r2SCAN+rVV10 run on Ba2GeTe2Se2 (P2_1/m) finished: volume per atom = 33.9 Å^3/atom [experiment: volume = 33.13 Å³/atom (diffraction)]
r2SCAN run on GaV3O (Cmcm) finished: computed bandgap = 0.00 eV